Formula, Symmetry, System, Method, Remark, Result, observed
CuGeSiP3, P1, Cm order with 71% unlike pairs, hybrid DFT (HSE06), doubtful, computed E_gap 0.4 eV, -
NbHfSe₂Te₂, C2/m, -, r²SCAN+rVV10, -, density of states within about 0.2 eV of the Fermi energy 0.467 states/eV per atom, -
MoNb2WSe8, Pmm2, -, HSE06+D3(BJ), -, density of states within about 0.4 eV of the Fermi energy 0.344 states/eV per atom, -
Co₂Cu₂TeO₆, C2/m, -, DFT (r2SCAN), -, ⟨d⟩ from the Cu site to its 2 NNs 1.840 Å, -
CaWO₄ (calcium tungsten oxide), I4₁/a, +1% isotropic strain within the (100) plane, DFT (r2SCAN), doubtful, harmonic mean of the directional hole effective masses 2.150 m_0, -
NaNbO3, P4mm, -, SevenNet-0 (machine-learned potential), -, V/N 13 Å³ per atom, NaNbO3 (Pbcm): volume 11.92 Å³/atom (diffraction)
Mg4LaGa3, P4/mmm, -, HISS, -, V/N 23 Å³ per atom, -
Ga₂AuAgS₄, P222₁, -, DFT (r2SCAN), -, electron effective mass m* 0.13 m_0, -
GaPtNiRu, F4̄3m, -, RPA@PBEsol, doubtful: it includes the strain energy of another functional's geometry, enthalpy of formation -0.1 eV/atom, -
W3MoO12, I4mm, +1.2% uniaxial strain along [100], DFT (r2SCAN), -, "optical transition energy (median) 4.692 eV; energy relative to the unstrained structure 2.919 meV per atom; σ (uniaxial, tension positive) 5.789 GPa", -
γ-silicon nitride, Fd3̄m, "(111) in-plane biaxial strain of +3%, no out-of-plane cell relaxation", PBEsol+D3(BJ), -, computed E_gap 2.7 eV, "unstrained Si3N4 (Fd-3m): band gap 4.85 eV (powder, soft X-ray emission and absorption)"
Y₂GeCl₂, R3̄m, -, rev-vdW-DF2, -, V/N 26 Å³ per atom, -